When PtCo₃SnS₂ (platinum cobalt tin sulfide) [R3̄m, No. 166] is calculated with RPBE, the highest spin magnetic moment among all atomic sites is 0.841 Bohr magnetons. When CdMnSe₂ (cadmium manganese selenide) [Pm, No. 6] ((100) plane strained biaxially by +3%, remaining dimensions unchanged) is calculated with DFT-PBEsol, the highest spin magnetic moment among all atomic sites is 4.106 Bohr magnetons, the total energy per atom referenced to zero strain is 16.15 meV per atom and the average in-plane normal stress (+ tensile, − compressive) is 3.275 GPa. When Li₃MgNi₄O₈ (lithium magnesium nickel oxide) [R3̄m, No. 166] is calculated with DFT (r2SCAN), the highest spin magnetic moment among all atomic sites is 1.620 Bohr magnetons. We ran DFT-PBEsol on FePb2TaO6 [C2/m] and found that its highest spin magnetic moment among all atomic sites is 3.989 Bohr magnetons. Experimentally, FePb2TaO6 (alloy, R3m) has an ordered moment of 3.08 μB (for Fe, 10 K, neutron powder diffraction). We ran AM05 on FeInO₃ (iron indium oxide) [R32, No. 155] and found that its highest spin magnetic moment among all atomic sites is 3.785 Bohr magnetons. We ran DFT (r2SCAN) on the Mn-Fe-Sn compound Mn₅FeSn₂ [Amm2, No. 38] (at 15 GPa) and found that its highest spin magnetic moment among all atomic sites is 2.014 Bohr magnetons. We ran hybrid DFT (HSE06) on cubic Cs2NaFeF6 [Fm-3m] and found that its highest spin magnetic moment among all atomic sites is 4.345 Bohr magnetons. When Sc2MnRh5B2 [P4/mbm] is calculated with DFT-PBE, the highest spin magnetic moment among all atomic sites is 3.650 Bohr magnetons. When TlLiNiF4 [I4mm] is calculated with DFT-PBEsol, the highest spin magnetic moment among all atomic sites is 1.678 Bohr magnetons. When SrLaFeTiO6 [F-43m] is calculated with DFT (r2SCAN), the highest spin magnetic moment among all atomic sites is 4.096 Bohr magnetons. When cubic Laves phase EuAl₂ is calculated with LDA (VWN), the highest spin magnetic moment among all atomic sites is 6.704 Bohr magnetons. When Eu₃STe₂ [P3̄m1, No. 164] is calculated with WC, the highest spin magnetic moment among all atomic sites is 6.804 Bohr magnetons. We ran DFT-PBE on the La-Cr-Sn compound LaCr₆Sn₅ [R3̄m, No. 166] and found that its highest spin magnetic moment among all atomic sites is 0.440 Bohr magnetons. We ran DFT (r2SCAN) on spinel CdCr₂S₄ [Fd3̄m, No. 227] (+2.25% equibiaxial strain in (001)) and found that its highest spin magnetic moment among all atomic sites is 2.814 Bohr magnetons, its total energy per atom referenced to zero strain is 5.995 meV per atom and its average in-plane normal stress (+ tensile, − compressive) is 2.175 GPa. Experimentally, unstrained CdCr2S4 (normal cubic spinel, Fd-3m) has an ordered moment of 3 μB (single crystal, for Cr, 2 K, SQUID magnetometry). We ran PBE+U on double perovskite La₂MnFeO₆ [P2₁/c, No. 14] and found that its highest spin magnetic moment among all atomic sites is 4.230 Bohr magnetons. When Y4Ni9Ge5 [R-3m] is calculated with DFT-PBE, the highest spin magnetic moment among all atomic sites is 0.000 Bohr magnetons.